Simulation summary

Compound	Space group	Case	Method	Result	experiment
L12 TiIr3	Pm-3m	at 2 GPa	PBEsol	atomic volume 14.0 Å^3/atom	TiIr3 (Pm-3m) at ambient pressure: volume 14.21 Å³/atom (diffraction)
BaPbHgO₂Cl₂	Cm	-	MACE-MPA-0 (machine-learned potential)	formation energy per atom -1.67 eV atom⁻¹	-
TiGa₇	Fm3̄m	+0.5% equibiaxial strain in (001)	HSE06	calculated energy gap 0.00 eV	-
antifluorite Mg₂C	-	-	vdW-DF-cx	calculated energy gap 0.72 eV	-
CoPtAl2	P21	-1.5% uniaxial strain along [100]	HSE06	magnetic moment 0.29 μ_B/atom	-
Cd2Pb2S2SeTe	Amm2	-	HSE06	calculated energy gap 1.13 eV	-
B20 CoGe	-	-0.75% equibiaxial strain in (111)	r2SCAN+rVV10	calculated energy gap 0.00 eV	unstrained CoGe (P213): band gap 0 eV (metallic, no gap)
C₅H₆N₂O₅	P1̄	-1.2% equibiaxial strain in (001)	HSE06+D3(BJ)	conduction-band effective mass 5.03 m0	-
Cs₂KVI₆	Fm3̄m	-	LDA	DOS spin polarization near EF 100 %; highest spin moment of any atom 1.853 μB	-
Ga₄B₃P₇	R3	-	r2SCAN	formation energy per atom -0.36 eV atom⁻¹	-
double perovskite Sr₂AlTaO₆	Fm3̄m	+1.5% equibiaxial strain in (110)	LDA	hole eff. mass (directional harmonic avg.) 1.131 m0; E(ε) − E(0) 5.817 meV/atom; mean biaxial stress (tension positive) 5.713 GPa	-
TaMo₃Se₇Te	P3m1	-	rev-vdW-DF2	calculated energy gap 0.00 eV	-